When monoclinic Cd4Hg2S5Se [#8] is calculated with PBEsol, the theoretical largest energy gap near the Fermi level is 0.295 eV and the theoretical ε(lowest unoccupied) − ε(highest occupied) is 0.295 eV.
When zinc-blende AlP [F-43m] is calculated with LDA, the theoretical largest energy gap near the Fermi level is 1.420 eV and the theoretical ε(lowest unoccupied) − ε(highest occupied) is 1.420 eV. In experiments on AlP (F-43m), the band gap is 2.45 eV (300 K, indirect).
When P at the As position in cubic Ag3AsO4 (silver arsenate) [#218] (1 in 4) is calculated with PBE, the DOS near EF (about ±0.4 eV) is 0.080 states/eV per atom.
We ran PBE on the vanadium aluminum carbide MAX phase(10-10) surface [#194] (7.6 Å film) and found that its DOS near EF (about ±0.2 eV) is 0.917 states/eV per atom.
When cubic AlIn3 intermetallic [#221] is calculated with r²SCAN, the D_calc is 6.427 g cm⁻³, the ⟨dNN⟩ is 3.237 Å, the unit-cell parameter a is 4.578 Å, the mean Al–neighbor distance (12 nearest neighbors) is 3.237 Å and the mean In–neighbor distance (12 nearest neighbors) is 3.237 Å.
When a (100)-oriented surface of monoclinic IrPt intermetallic [#12] (13.5 Å film) is calculated with rev-vdW-DF2, the work function is 5.88 eV.
When a neutral Ga antisite on the In site (site 3 of 4) in monoclinic indium gallium arsenide In4GaAs5 [#8] (30-atom cell, from the pure elements) is calculated with PBE (remark: doubtful), the formation enthalpy is -0.16 eV.
We ran PBEsol on the aragonite-type lead carbonate(010) surface (5.2 Å film) and found that its specific surface energy is 0.35 J m⁻².
We ran PBE+D3(BJ) on an ultrathin sheet of 1T-hafnium disulfide [#164] (1 layer) and found that its E_vac − E_VBM is 6.35 eV.
We ran r²SCAN on a neutral Li vacancy defect in monoclinic LiGaSiO4 [#12] (28-atom cell) and found that its mean outward relaxation of the nearest neighbours around the defect is 0.055 Å and its largest atomic shift in the host crystal is 0.076 Å.
We ran HSE06 on trigonal yttrium scandium aluminum nitride YScAlN3 [#156] and found that its theoretical largest energy gap near the Fermi level is 1.274 eV and its theoretical ε(lowest unoccupied) − ε(highest occupied) is 1.274 eV.
When the zinc blende gallium nitride(110) surface (9.5 Å film) is calculated with PBE, the theoretical band gap is 1.67 eV. In the lab, bulk GaN (zincblende, F-43m) shows a band gap of 3.3 eV (0 K, direct).
We ran PBEsol on S at the N position in monoclinic Sr2CN2Cl2 [#12] (12.5% S) and found that its net spin magnetic moment per cell is 1 μB and its maximum spin magnetic moment on a single atom is 0.192 μB.
We ran r²SCAN on Se substituting for N (next to 4 Hf and 2 Nb) in Hf3NbN4 [Pm-3m] (25% Se) and found that its ⟨d⟩ from the doped site to its 6 NNs is 2.967 Å and its change in cell volume per atom is 44.01 %.
When Rb2K3Ba3 [Pmma] is calculated with PBE+D3, the DOS near EF (about ±0.4 eV) is 1.135 states/eV per atom.
When Y2CoAgBi2 [R3m] is calculated with PBEsol, the enthalpy of formation is -0.53 eV per atom.
When orthorhombic gallium aluminum oxide GaAlO3 [#31] is calculated with PBE+D3(BJ) (remark: doubtful: it includes the strain energy of another functional's geometry), the enthalpy of formation is -2.35 eV per atom.
When triclinic Ge2SnSiO8 [#1] is calculated with PBE, the orientationally averaged effective hole mass (harmonic average) is 3.770 m_e, the Hill shear modulus is 20.35 GPa, the Hill-averaged Young's modulus is 42.85 GPa, the maximum phonon frequency at Γ (simulation cell) is 1009 1/cm and the energy of mixing ΔE_mix (reference states: GeSiO4 and GeSnO4, both in space group P21) is 4.677 meV/atom.
We ran r²SCAN on NaO2 [Pnnm] and found that its DOS near EF (about ±0.2 eV) is 0.970 states/eV per atom.
We ran PBEsol on a (100)-oriented surface of monoclinic AgPt3Au2 intermetallic [#5] (9.3 Å film) and found that its work function is 5.56 eV.
When the orthorhombic hafnium zirconium nitride HfZr2N3(010) surface [#71] (9.1 Å film) is calculated with r²SCAN, the work function is 1.94 eV.
We ran revPBE+D3(BJ) on an ultrathin sheet of tetragonal Si2CO2 [#119] (2 layers) and found that its theoretical band gap is 2.75 eV.
We ran PBE on a neutral Hf vacancy defect (8-fold site) in tetragonal hafnium titanium oxide Hf3TiO8 [#121] (24-atom cell) and found that its net spin magnetic moment per cell is 4 μB and its maximum spin magnetic moment on a single atom is 0.351 μB.
We ran PBE on MnGe [P213] and found that its DOS near EF (about ±0.2 eV) is 0.476 states/eV per atom, its degree of spin polarisation around EF is -19.67 % and its maximum spin magnetic moment on a single atom is 2.108 μB. Experimentally, it has an ordered moment of 1.83 μB (B20 cubic, for Mn, 10 K, neutron powder diffraction).
We ran PBEsol on α-yttrium trialuminide and found that its unit-cell parameter a is 6.224 Å and its c is 4.579 Å. As measured, YAl3 (P63/mmc) has a = 6.276, c = 4.582 Å.
When In6As5Sb [Cm] is calculated with PET-OMAD-S (machine-learned potential), the bulk modulus is 51 GPa.
When hexagonal Cs2Zn2Cl3Br3 [#187] is calculated with PBE, the theoretical band gap is 3.51 eV.
When an ultrathin sheet of monoclinic Hf2TaS2Se4 [#8] (2 layers) is calculated with LDA, the DOS near EF (about ±0.2 eV) is 0.315 states/eV per atom.
When a (10-10)-oriented surface of rhombohedral NiAl (nickel monoaluminide) [#166] (7.0 Å film) is calculated with PBE, the work function is 4.15 eV. Experiment gives NiAl (CsCl structure (B2), Pm-3m) a work function of 4.81 eV ((110) face, photoemission low-energy cutoff).
We ran PBE on orthorhombic hafnium zirconium nitride Hf3ZrN4 [#44] and found that its enthalpy of formation is -1.70 eV per atom.
When hexagonal HfSSe [#187] is calculated with PBE (remark: doubtful: the average over energy may be far from the value at the Fermi level itself, and can even change the other way), the DOS near EF (about ±0.4 eV) is 0.229 states/eV per atom.
We ran PBEsol on the rhombohedral CdSnPAs(11-20) surface [#160] (8.5 Å film) and found that its ⟨dNN⟩ is 2.547 Å, its separation of the film's two opposite outermost atomic planes is 7.558 Å and its minimum atomic pair distance r_min is 2.515 Å.